DFT results

N12 run on Li4UO5 [I4/m, #87], +2.25% biaxial (001) strain at constant perpendicular cell length finished: wavenumber of the lowest-lying optical phonon at the Brillouin zone centre (negative if imaginary) = 132.8 cm⁻¹, one-third of the trace of the high-frequency dielectric tensor = 4.125, orientationally averaged refractive index in the long-wavelength limit = 2.031, Δn (ne − no) = 0.085
HSE06 hybrid DFT run on AgAlSe2 [R3m, #160] finished: density of states within about 0.2 eV of the Fermi energy = 0.042 states/eV per atom
WC run on Hf2Si [I4/mcm, #140], uniaxial strain ∥ [100]: +3%, transverse dimensions constant finished: calculated energy band gap = 0.00 eV
GGA-PBEsol run on Pt7Al [Fm-3m, #225], uniaxial strain ∥ [111]: +3%, transverse dimensions constant (remark: doubtful: the average over energy may be far from the value at the Fermi level itself, and can even change the other way) finished: density of states within about 0.2 eV of the Fermi energy = 1.109 states/eV per atom
r2SCAN+rVV10 run on rock-salt CaO, +1.2% axial strain in the [110] direction finished: volume per atom = 13.9 Å3/atom; vs experiment: unstrained CaO (Fm-3m): volume = 13.94 Å³/atom (298 K, diffraction)
r2SCAN meta-GGA run on ordered In2Se0.5S0.5 [R-3m, #166], pressurized to 1 GPa finished: density of states within about 0.4 eV of the Fermi energy = 0.319 states/eV per atom
GGA-PBEsol run on ordered Na0.25Li0.75NbO3 [Im-3m, #229] (remark: without LO-TO splitting) finished: highest Γ-point phonon frequency = 919 cm⁻¹
r2SCAN+rVV10 run on ordered NbS0.5Se0.5Te [P3m1, #156] finished: volume per atom = 23.9 Å3/atom
GGA-PBEsol run on Be3Zn3S4Te2 [P3m1, #156], +1.5% (0001) biaxial strain finished: volume per atom = 19.7 Å3/atom
BEEF-vdW run on elpasolite Cs2NaBiBr6 finished: volume per atom = 40.3 Å3/atom
GLLB-SC run on MgZn5Se6 [P3m1, #156] finished: electron effective mass = 0.13 m0
GGA-PBEsol run on Fe6PtPdAg2 [P4mm] finished: heat of formation = 0.15 eV atom⁻¹
r2SCAN meta-GGA run on MgHf3Pt2 [P4/mmm, #123] finished: volume per atom = 18.7 Å3/atom
HSE06 hybrid DFT run on AgNi2VS4 [P-42m, #111] finished: largest atomic spin magnetic moment = 0.904 Bohr magnetons
GGA-PBEsol run on ordered Cd0.8Zn0.2S0.8Te0.2 [Imm2, #44] (remark: without LO-TO splitting) finished: highest Γ-point phonon frequency = 284 cm⁻¹
r2SCAN meta-GGA run on V3PtB4 [Pmmm, #47], -1.5% (001) biaxial strain finished: volume per atom = 9.3 Å3/atom